Computed values

CaNi10Zn19 (P-1) by r²SCAN → net spin moment 0.00 Bohr magnetons per atom
Ni4GaAl3 (P4/mmm) by r²SCAN → density ρ 6.81 g/cm3, E_hull (compound itself excluded from the hull) 12 meV per atom, cohesive energy of the solid 4.62 eV/atom, total density of states (TDOS) at E_F 0.40 per eV per atom
Co3Ni12Bi (P4/mmm) by r²SCAN → net spin moment 0.86 Bohr magnetons per atom
Li3InO3 (P1) by r2SCAN+rVV10 → formation energy per atom -2.00 eV/atom
La3BiO4Se3 (Amm2) by DD-RSH-CAM with spin-orbit coupling → theoretical band-gap energy 2.24 eV
Li2ZnGaAlS5 (C222) by r2SCAN+rVV10 → net spin moment 0.00 Bohr magnetons per atom
BaSrLaAlO5 (Fmmm) by HSE06 → net spin moment 0.00 Bohr magnetons per atom
SrThRh2 (Pmmn) by r²SCAN → net spin moment 0.00 Bohr magnetons per atom
K7La5H2O10 (C2/m) by r²SCAN → density ρ 4.14 g/cm3, E_hull (compound itself excluded from the hull) 36 meV per atom, cohesive energy of the solid 4.85 eV/atom
BaInI3 (P21/c) by HSE06 → theoretical band-gap energy 2.73 eV
Rb2MgBr2Cl2 (I4/mmm) by r²SCAN → shear modulus G 9 GPa, E 24 GPa
NiTa24S49 (Cm) by r²SCAN → density ρ 6.42 g/cm3, E_hull (compound itself excluded from the hull) 11 meV per atom, cohesive energy of the solid 5.77 eV/atom, total density of states (TDOS) at E_F 0.20 per eV per atom
Nd2O3 (Ia-3) by HSE06 (remark: 4f levels left out) → theoretical minimum direct band gap 5.20 eV; vs measured: Nd2O3 (C-form, Ia-3): optical gap = 4.0 eV (film, 298 K, UV absorption edge)
alpha-quartz GeO2 (P3121) by HSEsol → volume per atom 13.6 Å³ per atom; vs measured: volume = 13.54 Å³/atom (298 K, diffraction)
Sr3PtHfSnO9 (P21/c) by r²SCAN → overpotential for water oxidation to O₂ 0.31 V, free energy change from *OH to *O 1.54 eV, OH* binding free energy ΔG_OH 0.61 eV, abs(ΔG_O* − ΔG_OH* − 1.6 eV) 0.06 eV
Sr2CuPaO6 (0 1 0) (P21/c) by r²SCAN → surface energy 1.07 J m⁻²